Computed values

| Compound | Symmetry | System | Functional | Remark | Result | experiment |
|---|---|---|---|---|---|---|
| Ge4SeTe3 | Pmc21 | +1.5% biaxial strain in the (001) plane | r2SCAN+rVV10 | - | E(ε) − E(0) 3.576 meV/atom; ⟨σ∥⟩ (tension positive) 1.500 GPa | - |
| C4H3BrN2 | P2_1/c, monoclinic | at 6 gigapascals | HSE06+D3(BJ) | - | calculated direct band gap 4.122 eV | - |
| BaGe2O3 | C2/c, monoclinic | at 2 gigapascals | r2SCAN+D3(BJ) | - | calculated energy gap 1.72 eV | - |
| Ba3LaAu4 intermetallic | P4/mmm, tetragonal | - | hybrid DFT (HSE06) | - | calculated energy gap 0.00 eV | - |
| beryllium zinc tin arsenide BeZnSn2As4 | I-42m, tetragonal | - | MACE-MPA-0 (machine-learned potential) | - | bulk modulus B0 64 GPa | - |
| strontium lead oxide SrPbO3 | Imma, orthorhombic | - | DFT (LDA) | - | calculated energy gap 0.57 eV | SrPbO3 (Pnma): band gap 1.76 eV (optical) |
| LaHg2Al intermetallic | Fm-3m, cubic | - | DFT (PBEsol) | - | bulk modulus B0 70 GPa | - |
| VMoNi8 intermetallic | P4/m, tetragonal | uniaxial strain ∥ [100]: +0.8% | DFT (r2SCAN) | - | c 3.474 Å; theoretical density 9.240 g/cm^3; average distance from each atom to its closest neighbor 2.472 Å; minimum first-shell coordination distance d_min of Ni 2.462 Å; distance from Ni to its farthest first-shell neighbor 2.561 Å; mean transverse normal strain -0.295 % | - |
| Ta3SiC | Cmcm, orthorhombic | - | DFT (r2SCAN) | - | density of electronic states g(E) within roughly 0.2 eV on either side of the Fermi level 0.402 states/eV per atom | - |
| lanthanum boride LaB6 | Pm-3m, cubic | - | PET-OMat-S (machine-learned potential) | - | mean atomic volume 10.2 Å^3/atom | volume 10.26 Å³/atom (diffraction) |
| Cs4KCuO2Se | P4/mmm, tetragonal | - | DFT (PBEsol) | doubtful | hole effective mass (harmonic mean over directions) 1.951 m_0 | - |
| Nb2Mo5 intermetallic | I4/mmm, tetragonal | - | HSE12s | - | mean atomic volume 15.9 Å^3/atom | - |
| C10H6Se2 | P-1, triclinic | at 0.5 gigapascals | HSE06+D3 | - | calculated direct band gap 3.131 eV | - |
| UIn intermetallic | P4/mmm, tetragonal | - | DFT (PBEsol) | - | heat of formation 0.17 eV atom⁻¹ | - |
| MoB3 | R-3m | on the lattice of CrB3 | MS2 | - | calculated energy gap 0.00 eV | - |
| MgSnSeTe | P63mc | on the lattice of CdSnSeTe | vdW-DF | - | hole effective mass (harmonic mean over directions) 0.470 m_0 | - |